DFT results

## chalcopyrite copper aluminium ditelluride
DFT-PBEsol results
mean atomic volume: 26.9 Å3/atom

## ScGeGaTe4, sheet, on the lattice of ScGeSbTe4
DFT-PBEsol results
density of states N(E) averaged over approximately EF ± 0.2 eV: 0.414 states/eV per atom

## CoNi₂Cu₃Sn₂ (Pm, no. 6)
DFT-PBEsol results
density of states N(E) averaged over approximately EF ± 0.2 eV: 0.601 states/eV per atom

## AsAl₂BN₄ (Cm, no. 8), at 4 GPa
SCAN results
harmonic average of the effective mass of holes over crystal directions: 1.018 m₀

## TiTaW₂Co₁₂ (Amm2, no. 38), (001) biaxial strain, ε = -0.75%
EAM (force field) results
total energy per atom referenced to zero strain: 1.361 meV/atom
average in-plane stress (tensile positive): -2.345 GPa

## PtPdSe₄ (P2₁/c, no. 14)
rev-vdW-DF2 results
mean atomic volume: 22.3 Å3/atom

## CoAg₂Cu (P2/m, no. 10), (010) biaxial strain, ε = +1.6%
DFT-PBEsol results
remark: doubtful
lattice strain perpendicular to the (010) planes: -1.177 %

## ordered Zr₀.₂₅Ti₀.₇₅Si (Pm, no. 6), (001) biaxial strain, ε = +1.5%
DFT-PBEsol results
d_max from Si to its first coordination shell: 2.846 angstrom
lattice strain perpendicular to the (001) planes: -1.257 %

## CoCuAl₅ (Cm, no. 8), +1.2% axial strain in the [010] direction
DFT-PBEsol results
theoretical bandgap: 0.00 eV

## CaPbRu₂O₆ (I-42m, no. 121)
MACE-MPA-0 (machine-learned potential) results
mean atomic volume: 12.3 Å3/atom

## Sc₂InN₃ (Immm, no. 71), (001) biaxial strain, ε = +1.2%
RPBE results
mean atomic volume: 12.6 Å3/atom

## ZnO (F-43m), -1.5% biaxial strain in the (111) plane, other dimensions held
LDA+U results
total energy per atom referenced to zero strain: 6.632 meV/atom
average in-plane stress (tensile positive): -6.188 GPa

## ordered Al₀.₅Ga₁.₅O₃ (Cm, no. 8)
DFT-PBEsol results
theoretical density: 5.389 g/cm³
mean nearest-neighbor separation: 1.857 angstrom
cell parameter a: 12.15 angstrom
b lattice parameter: 3.006 angstrom
c-axis lattice parameter: 5.774 angstrom
lattice angle β of the conventional cell: 104.0 °

## scacchite (manganous chloride)
rev-vdW-DF2 results
remark: not the ground state
mean atomic volume: 22.4 Å3/atom

## B1 germanium carbide
r2SCAN+D3(BJ) results
theoretical density: 6.928 g/cm³
mean nearest-neighbor separation: 2.165 angstrom
cell parameter a: 4.329 angstrom
closest interatomic contact involving germanium: 2.165 angstrom

## ordered W₀.₅Mo₀.₅Se₂ (P-6m2, no. 187), +3% biaxial strain in (0001), no Poisson relaxation
PBE0 results
theoretical bandgap: 1.74 eV
lab value: W0.5Mo0.5Se2 (monolayer, P63/mmc): optical gap 1.57 eV (monolayer, 300 K, photoluminescence)

## gallium sesquioxide (Pbcn, no. 60)
DFT-PBEsol results
cell parameter a: 7.366 angstrom
b lattice parameter: 5.018 angstrom
c-axis lattice parameter: 5.124 angstrom
theoretical density: 6.573 g/cm³
mean nearest-neighbor separation: 1.943 angstrom
d_min(Ga–first shell): 1.937 angstrom
lab value: Ga2O3 (α (corundum), R-3c): density 6.4762 g/cm³ (297 K, X-ray density)

## Ta₄Nb₂C₃N₃ (P-62m, no. 189)
DFT-PBEsol results
density of states N(E) averaged over approximately EF ± 0.4 eV: 0.490 states/eV per atom

## ordered Hf₀.₅Zr₀.₅Ta₀.₅Nb₀.₅S₄ (P2/m, no. 10)
PET-MAD-S 1.6 (machine-learned potential) results
remark: doubtful: it includes the strain energy of another functional's geometry
formation energy from the elements: -1.47 eV/atom

## B1 lithium fluoride, +1% axial strain in the [001] direction
PBEsol+D3 results
total energy per atom referenced to zero strain: 0.342 meV/atom
σ_uniaxial (tensile > 0): 1.336 GPa

## In₅AlP₆ (Cm, no. 8), +1.5% axial strain in the [001] direction
DFT-r2SCAN results
harmonic average of the effective mass of holes over crystal directions: 0.214 m₀
total energy per atom referenced to zero strain: 1.132 meV/atom
σ_uniaxial (tensile > 0): 1.013 GPa

## HfMoSe3Te (P3m1)
rev-vdW-DF2 results
density of states N(E) averaged over approximately EF ± 0.2 eV: 0.371 states/eV per atom

## HoV₂Fe₁₀ (Immm, no. 71)
DFT-PBE results
formation energy from the elements: -0.08 eV/atom

## Th₅Sb₃ (P6₃/mcm, no. 193)
DFT-PBEsol results
bulk modulus B0: 83 GPa